CuVO3 [Cmcm] was studied in HSE06 hybrid DFT (remark: doubtful), where its computed band-gap energy equals 1.33 eV.
Ta3Ga [Pm-3n] was studied in DFT-LDA, where its cell volume per atom equals 16.4 Å^3/atom.
TiHfSb [I4mm] (lattice fixed to that of TiNbSb) was studied in vdW-DF3-opt2, where its density of states within about 0.2 eV of the Fermi energy equals 0.941 states/eV per atom and its Fermi-surface average of v_F equals 2.586 10⁵ m/s.
CdAs2 [I4_122] (under uniaxial strain of -2.25% in the [110] direction) was studied in HSE06 hybrid DFT, where its min. optical phonon freq. at Γ (imag. as negative) equals 52.81 cm-1.
Within r²SCAN+D3(BJ), Ti5SnIn2O2 [I4/mmm] is found to have a density of states within about 0.4 eV of the Fermi energy of 0.773 states/eV per atom.
Within r2SCAN meta-GGA, Cs3RbPd2Te3Se [P1] (remark: doubtful) is found to have an electron effective mass of 0.65 m_e.
Within DFT-LDA, LuYO3 [P2_1/m] is found to have an E_form of -3.77 eV/atom.
InTaO4 [Cmmm] (+4.5% [010]/[100] shear strain) was studied in HSE06 hybrid DFT, where its computed band-gap energy equals 4.17 eV.
NiGe [Pmmn] was studied in r2SCAN meta-GGA, where its electrical resistivity at 300 K equals 13.5 μΩ-cm. Experiment gives NiGe (Pnma) a resistivity of 22 μΩ cm (film, 295 K).
Within HSE06 hybrid DFT, LaNiRuSi2 [I-4m2] is found to have a bulk modulus B of 131 GPa.
Within HSE06 hybrid DFT, Cu2Ga2SeTe3 [C2] (-1.2% biaxial strain parallel to (001)) (remark: without LO-TO splitting) is found to have a top zone-centre optical mode of 232 cm-1.
AlIn3P3Sb [Pm] (under uniaxial strain of +2.4% in the [100] direction) was studied in DFT-LDA, where its ΔE vs. the undeformed cell equals 2.780 meV atom⁻¹ and its σ (uniaxial, tension positive) equals 1.490 GPa.